cadmoselite (cadmium(II) selenide) (+1% uniaxial deformation along [0001]) was studied in PBE, where its calculated band-gap energy equals 0.50 eV. In the lab, unstrained CdSe (hexagonal, P63mc) shows a band gap of 1.74 eV.

orthorhombic ordered InCl0.5I0.5 (Amm2, No. 38) (+2.4% (001) biaxial strain) was studied in HSE06, where its calculated band-gap energy equals 1.69 eV.

Within r2SCAN+rVV10, monoclinic chromium phosphorus tetrasulfide (C2/m, No. 12) is found to have a calculated band-gap energy of 1.27 eV. When CrPS4 (C2/m) is measured, the optical gap is 1.4 eV (optical absorption edge).

Within r2SCAN, tetragonal TiScLa2O6 (P4/mmm, No. 123) (pressurized to 3 GPa) is found to have a calculated band-gap energy of 0.00 eV.

Within PBEsol, orthorhombic MoTiS5 (Pmn2_1, No. 31) (pressurized to 3 GPa) is found to have a calculated band-gap energy of 0.00 eV.

Within HSE06@PBE, monoclinic ZrSi5N8 (Pm, No. 6) (+3% (010) biaxial strain) is found to have a calculated band-gap energy of 3.39 eV.

Within HSE06+D3(BJ), monoclinic Ta2ScLaS8 (Cm, No. 8) is found to have a calculated band-gap energy of 1.49 eV.

Fe2CoCu (Pmmm) was studied in BLYP, where its calculated band-gap energy equals 0.00 eV.

cubic ordered Cd0.75Zn0.25S (P-43m, No. 215) was studied in PBE, where its calculated band-gap energy equals 1.20 eV.

Within PBE, monoclinic Sb2RuFeO6 (C2/m, No. 12) (pressurized to 5 GPa) is found to have a calculated band-gap energy of 0.00 eV.

triclinic ordered Cd0.75Zn0.25O (P-1, No. 2) (Cm-type ordering) was studied in PBE0, where its calculated band-gap energy equals 1.69 eV. Experimentally, Cd0.75Zn0.25O (alloy, Fm-3m) has an optical gap of 2.8 eV.

Within PBE, orthorhombic Ta3CN2 (Amm2, No. 38) (-0.5% (001) biaxial strain) is found to have a calculated band-gap energy of 0.00 eV.

Within HSE06@PBE, rhombohedral zinc tin trioxide (R32, No. 155) (-3.6% (0001) biaxial strain) is found to have a calculated band-gap energy of 2.91 eV. In experiments on unstrained ZnSnO3 (R-3), the optical gap is 3.7 eV (at an unstated temperature, by optical absorption).

rock-salt tantalum monocarbide (Fm-3m, No. 225) (-1% uniaxial deformation along [111]) was studied in PBEsol, where its calculated band-gap energy equals 0.00 eV.

Within r2SCANh, vacancy-ordered double perovskite cesium titanium(IV) chloride (sheared by +2.25% between the [110] and [001] axes) is found to have a calculated band-gap energy of 3.40 eV. Measurements on Cs2TiCl6 (Fm-3m) find an optical gap of 2.54 eV (film, optical absorption onset).

Within PBE+rVV10L, Ta2O5 (Cmmm) (+0.5% biaxial strain in the (100) plane) is found to have a calculated band-gap energy of 2.20 eV. When unstrained Ta2O5 (phase not stated) is measured, the band gap is 4.0 eV (approximate).

Within rSCAN, SrAl2TiO6 (R32) (at 5 GPa) is found to have a calculated band-gap energy of 2.19 eV.

Within HSE06, CdZn3S4 (P3m1) (+2% biaxial strain in the (0001) plane, other dimensions held) is found to have a calculated band-gap energy of 2.76 eV. Experiment gives Cd0.25Zn0.75S (alloy, P63mc) a band gap of 3.2 eV (film, optical absorption).

fluorite-type barium dichloride was studied in PBE, where its calculated band-gap energy equals 5.49 eV.

Within LDA, cubic BiTl2Rb (Fm-3m, No. 225) (-0.8% (001) biaxial strain) is found to have a calculated band-gap energy of 0.00 eV.

Within mBJ, In4PAs3 (I-42m) is found to have a calculated band-gap energy of 0.59 eV.

monoclinic ordered Ge0.25Si0.75 (Pm, No. 6) (-4.5% (001) biaxial strain) was studied in PW91, where its calculated band-gap energy equals 0.00 eV.

hexagonal Cd2Hf (P6_3/mmc, No. 194) (+2% biaxial strain in (0001), no Poisson relaxation) was studied in PBEsol, where its calculated band-gap energy equals 0.00 eV.

Within PBE, rhombohedral NdNaS2 (R-3m, No. 166) is found to have a calculated band-gap energy of 0.39 eV.